First-principles data

LiIn2 (P-3m1)
functional: PBE+D3(BJ)
computed band gap E_g: 0.0 eV

Al3Ga3InAs7 (Cm, #8)
functional: HSE06@PBE
computed band gap E_g: 1.6 eV

AlIn5P6 (P3m1, #156)
functional: PET-OMat-S (machine-learned potential)
K_0: 61 GPa

stishovite (silicon(IV) oxide)
functional: PBE
computed minimum direct band gap: 5.075 eV
expt.: optical gap = 8.75 eV (single crystal, 290 K, optical absorption threshold)

Al2InAs3 (I-4m2, #119)
functional: PET-OMAD-S (machine-learned potential)
K_0: 63 GPa

Sn2Ni3Cu2 (Cm, #8), (100)-plane biaxial strain: -1.2%
functional: PBE
computed band gap E_g: 0.0 eV

half-Heusler zirconium nickel stannide, (001)-plane biaxial strain: +1%
functional: GW (G0W0@PBE)
computed minimum direct band gap: 1.600 eV
expt.: unstrained ZrNiSn (half-Heusler, F-43m): smallest direct gap = 1.0 eV (single crystal, optical reflectivity with Kramers-Kronig analysis)

TaSiC2 (P3m1, #156)
functional: PBE
remark: doubtful: it includes the strain energy of another functional's geometry
formation enthalpy: 0.0 eV atom⁻¹

ordered Ta1.5Nb1.5Ga2 (Amm2, #38)
functional: r2SCAN
computed band gap E_g: 0.0 eV

TaNb2AsO10 (Pm), at 8 GPa
functional: r2SCAN
conduction-band effective mass: 0.71 m_0

δ′-Ti2N (I41/amd), -1.5% biaxial strain in the (001) plane
functional: r2SCAN
D(E_F): 0.370 states/eV per atom
strain energy: 8.922 meV/atom
half-trace of the in-plane stress tensor (compression negative): -7.897 GPa

FePt (iron platinum) (Pm-3m, #221)
functional: rSCAN
total magnetic moment per atom: 1.9 Bohr magnetons per atom
expt.: FePt (L1_0, P4/mmm): saturation moment per atom = 1.7 μB (approximate value, magnetometry)

Cr2HfP12 (C2/c, #15)
functional: PBE
total magnetic moment per atom: 0.1 Bohr magnetons per atom

MgInAlO4 (Imma), -2.25% biaxial strain in the (001) plane
functional: HSE06@PBE
computed band gap E_g: 4.5 eV

InAgNa2F6 (Fm-3m, #225)
functional: PBEsol
density: 3.767 g/cm^3
mean nearest-neighbour distance: 2.301 Å
lattice parameter a: 8.771 Å
mean Na-site bond distance (CN = 12): 3.103 Å

AgCo (P63/mmc, #194), ferromagnetic configuration
functional: PBEsol
density of states N(E) averaged over approximately E_F ± 0.4 eV: 1.138 states/eV per atom
spin polarization around the Fermi energy: -73.22 %
highest spin magnetic moment among all atomic sites: 1.766 μ_B

CuAuCs2O4 (Amm2, #38)
functional: PBEsol+U
remark: doubtful
conduction-band effective mass: 2.08 m_0

SnHfSr2O6 (C2/m, #12)
functional: AM05
remark: doubtful
hole conductivity effective mass (directional harmonic mean): 2.056 m_0

ordered GaP0.5As0.5 (P-4m2, #115), (100)-plane biaxial strain: +0.5%
functional: HSE06@PBE
computed minimum direct band gap: 1.862 eV
expt.: GaP0.5As0.5 (alloy, F-43m): smallest direct gap = 2.04 eV (polycrystal, 1e+17 carriers per cm³, 300 K, electroreflectance)

perovskite caesium cadmium fluoride, (001)-plane biaxial strain: +2%
functional: SevenNet-0 (machine-learned potential)
remark: without LO-TO splitting
highest-frequency Γ mode without LO–TO splitting: 352 1/cm

BiBaNa (P-62m, #189), (0001)-plane biaxial strain: +0.75%
functional: PBEsol
volume: 36 Å3/atom
expt.: unstrained BiBaNa (P-62m): volume = 36.16 Å³/atom (diffraction)

ordered Al0.5Ga0.5As (Pmn21, #31)
functional: LDA
density: 4.580 g/cm^3
mean nearest-neighbour distance: 2.436 Å

InSbSe2Te (R3m)
functional: PET-OMAD-S+D3(BJ) (machine-learned potential)
lowest q = 0 optical phonon frequency ν_opt (minus sign if imaginary): 53.60 1/cm

GeV2C2Sn (P3m1, #156)
functional: rev-vdW-DF2
density of states N(E) averaged over approximately E_F ± 0.2 eV: 0.780 states/eV per atom

NiCuSi2O6 (C2/c, #15)
functional: PBE+U
total magnetic moment per atom: 0.3 Bohr magnetons per atom

Co2Mo (Fd-3m, #227)
functional: SevenNet-0 (machine-learned potential)
lowest q = 0 optical phonon frequency ν_opt (minus sign if imaginary): 40.33 1/cm

A15 V3As, (110)-plane biaxial strain: +1%
functional: r2SCAN
computed band gap E_g: 0.0 eV
expt.: unstrained V3As (A15, Pm-3n): band gap = 0 eV (a metal, no gap)

ordered GeS1.5Se0.5, ultrathin sheet
functional: PBE
remark: doubtful
IP: 5.9 eV

ZnAuH2 (P4/mmm, #123)
functional: SCAN
computed band gap E_g: 0.0 eV

Ti (P6/mmm)
functional: spline MEAM (force field)
Debye temperature from elastic wave velocities: 419.8 K
expt.: Ti (hcp, P63/mmc): Debye temperature = 426 K (0 K, calorimetric)

calcite-type gallium orthoborate (R-3c, #167), (0001)-plane biaxial strain: +2.4%, cell clamped out of plane
functional: PET-MAD-S 1.6 (machine-learned potential)
strain energy: 17.01 meV/atom
half-trace of the in-plane stress tensor (compression negative): 12.52 GPa

ZrTa (Cmmm)
functional: PBEsol
density: 11.62 g/cm^3
mean nearest-neighbour distance: 2.911 Å
lattice parameter a: 3.340 Å
b-axis lattice constant: 4.770 Å
c-axis lattice parameter: 4.880 Å
mean Zr-site bond distance (CN = 8): 2.934 Å